Calculated properties

LDA predicts that Zn2MnPN4 in Amm2 has a maximum spin magnetic moment on a single atom of 3.345 μ_B.

HSE06 gives Ni4Pd3 in I4/mmm a calculated E_gap of 0.0 eV.

rev-vdW-DF2 gives Ti2SnSe6 in P-31m a lowest ω_opt(Γ) (< 0 if imaginary) of 38.89 cm⁻¹.

HSE06 gives CaAg6Si2 in P4/mmm a formation energy from the elements of -0.1 eV atom⁻¹.

PBEsol predicts that BaFeSb2O6 in R3 has a formation energy from the elements of -1.6 eV atom⁻¹.

HSE06 predicts that InVO4 in I41/a (+3% shear strain between [100] and [001]) has a me* of 1.01 m₀.

HSE06 gives In4Si3GeO14 in R-3m a calculated smallest direct gap of 3.920 eV and a median ħω of optical transitions of 12.77 eV.

optB88-vdW gives infinite-layer SrCuO2 (at 2 GPa) a calculated E_gap of 0.0 eV. Experimentally, SrCuO2 (phase not stated) at ambient pressure has an optical gap of 1.8 eV.

r2SCAN gives Sr3Au6Zn3AlGa2 in F222 (-0.5% biaxial strain in the (010) plane) a unit-cell parameter a of 6.155 angstrom, a lattice constant b of 11.41 angstrom, a c of 18.35 angstrom, a crystallographic density Dx of 9.316 g/cm³, a mean nearest-neighbour distance of 2.746 angstrom and a minimum distance from Zn to its nearest neighbors of 2.598 angstrom.

SevenNet-l3i5 (machine-learned potential) predicts that In7N3Sb2As2 in P1 has an average volume per atom of 24 Å³/atom.

r2SCAN+rVV10 predicts that MoSn2S4Se2 in C2/m has an average volume per atom of 23 Å³/atom.

BEEF-vdW predicts that WRu2Pt in Amm2 has an average volume per atom of 15 Å³/atom.

rVV10 gives C10H14O4Pt in P-1 (at 2 GPa) (remark: doubtful: two programs disagree under rVV10) a harmonic mean of the directional hole effective masses of 1.740 m₀.

r2SCAN gives RbAuC2 in P4/mmm a C33 of 385.5 GPa, a C44 of 1.02 GPa and a ν (Hill average) of 0.297.

PBE0@PBE predicts that BiBr3 in P21/c (+0.5% uniaxial strain along [010]) has a calculated smallest direct gap of 4.119 eV.

TM predicts that V in Im-3m (+1% biaxial strain in the (111) plane) has an average volume per atom of 13 Å³/atom. Measurements on unstrained V (Im-3m) find a volume of 13.88 Å³/atom (diffraction).

LDA (VWN)+SOC gives HfC in Fm-3m (on the lattice of TiC) a N(E) within ~0.2 eV of EF of 0.114 states/eV per atom.

r2SCAN+rVV10 predicts that Y2PdMn3Ga4 in P-4m2 has an average volume per atom of 18 Å³/atom.

PET-MAD-S 1.6 (machine-learned potential) gives Ir8Ni3 in C2/m an average volume per atom of 13 Å³/atom.

LDA gives InAl4P2As3 in Imm2 (on the lattice of InGa4P2As3) a harmonic mean of the directional hole effective masses of 0.369 m₀.

optPBE-vdW predicts that Co3Zn2Sn in P-3m1 has a formation energy from the elements of 0.0 eV atom⁻¹.

r2SCAN gives SnGe5SeTe5 in Pm (remark: doubtful) a me* of 0.22 m₀.

PBEsol gives BeZrIrAl in P-42m a N(E) within ~0.4 eV of EF of 0.332 states/eV per atom and a relative energy vs. F-43m ordering of 113.2 meV per atom.

MACE-MPA-0 (machine-learned potential) gives ZnSnBi2 in Fm-3m a lowest ω_opt(Γ) (< 0 if imaginary) of 52.08 cm⁻¹.